Calculated properties

Compound & Symmetry & System & Method & Mean atomic volume [A^3/atom] & experimental value \\
\hline
TiTaAl$_{4}$ & Amm2 & - & PET-MAD-S 1.6 (machine-learned potential) & 16 & - \\
Ca$_{3}$PBi & Pmm2 & - & SevenNet-l3i5 (machine-learned potential) & 35 & - \\
Ba$_{2}$Hf$_{7}$Se$_{16}$ & R$\bar{3}$ & - & SevenNet-l3i5+D3(BJ) (machine-learned potential) & 25 & - \\
CuAu-ordered InGaP2 & P-4m2 & -0.75% uniaxial strain along [110] & PET-OMat-S (machine-learned potential) & 24 & - \\
RuPt & P4/mmm & -1.6% biaxial strain parallel to (001) & LDA & 14 & - \\
ordered In$_{0.75}$Al$_{0.25}$P$_{0.5}$Sb$_{0.5}$ & R3m & +1% uniaxial strain parallel to [11$\bar{2}$0] & PBE & 30 & - \\
rock-salt HfN & Fm-3m & +2.4% biaxial strain in the (001) plane & PBEsol & 12 & unstrained HfN (Fm-3m): volume 11.53 Å³/atom (diffraction) \\
Nb$_{4}$Pd$_{3}$P$_{8}$ & P$\bar{4}$m2 & - & PBE & 15 & - \\
TaCuS$_{2}$ & P6$_{3}$mc & +1.5% biaxial strain parallel to (0001) & PBE & 17 & - \\
PbZnSSe & R3m & - & rev-vdW-DF2 & 28 & - \\
InAl & Cmmm & - & PET-OMAD-S (machine-learned potential) & 22 & - \\
W$_{3}$MnCo$_{4}$P$_{4}$ & Pm & +0.8% biaxial strain parallel to (010) & PBEsol & 12 & - \\
BiAlO$_{3}$ & R3m & +1.5% biaxial strain parallel to (0001) & PBEsol & 11 & - \\
ordered Cs$_{0.5}$Rb$_{0.5}$GeCl$_{3}$ & P4/mmm & - & PET-OMat-S (machine-learned potential) & 30 & - \\
ordered W$_{0.5}$Mo$_{0.5}$Se$_{2}$ & P$\bar{6}$m2 & +2.4% biaxial strain parallel to (0001) & PBE+D3(BJ) & 21 & - \\
fcc Ca & - & -3% uniaxial strain parallel to [001] & SevenNet-0 (machine-learned potential) & 42 & unstrained Ca (Fm-3m): volume 43.63 Å³/atom (299 K, diffraction) \\
half-Heusler TiNiSn & - & +1.5% biaxial strain parallel to (001) & SevenNet-0+D3(BJ) (machine-learned potential) & 17 & unstrained TiNiSn (F-43m): volume 17.47 Å³/atom (diffraction) \\
Cu & Fm$\bar{3}$m & - & LDA & 11 & volume 11.49 Å³/atom (180 K, diffraction) \\
ordered CdS$_{0.6}$Se$_{0.4}$ & R3m & external pressure of 2 GPa & Stillinger-Weber (force field) & 25 & - \\
B2 RuSi & - & - & TPSS & 12 & - \\
L11 NiCu & R$\bar{3}$m & external pressure of 6 GPa & r2SCAN+rVV10 & 10 & - \\
NaLi$_{6}$BiO$_{6}$ & R$\bar{3}$m & - & PBE & 11 & - \\
RbInNi$_{2}$F$_{10}$ & Pmma & - & PBE+U & 13 & - \\
VCo$_{3}$N & Pm$\bar{3}$m & +0.5% biaxial strain parallel to (001) & PBE & 11 & - \\
InBP2 & R3m & -1% biaxial strain in the (0001) plane & PET-MAD-S 1.6 (machine-learned potential) & 18 & - \\
SnMoTe$_{4}$ & P2/m & - & r2SCAN+rVV10 & 29 & - \\
InBi & P4/nmm & +2.4% uniaxial strain along [001] & PBE & 32 & unstrained InBi (P4/nmm): volume 29.88 Å³/atom (diffraction) \\
Cd$_{3}$Zn$_{3}$S$_{5}$Se & P3m1 & +1% uniaxial strain parallel to [11$\bar{2}$0] & Stillinger-Weber (force field) & 23 & - \\
Cu$_{3}$Au$_{3}$Sn$_{2}$ & P$\bar{6}$m2 & - & MACE-MPA-0 (machine-learned potential) & 18 & - \\
W$_{5}$MoN$_{6}$ & P$\bar{6}$m2 & external pressure of 20 GPa & PBE & 10 & - \\
Ga$_{2}$Al$_{3}$NAs$_{4}$ & I$\bar{4}$m2 & - & GFN1-xTB (tight binding) & 20 & - \\
CeLaSb$_{2}$Te$_{2}$ & P4mm & -1.5% uniaxial strain parallel to [100] & PBEsol & 29 & - \\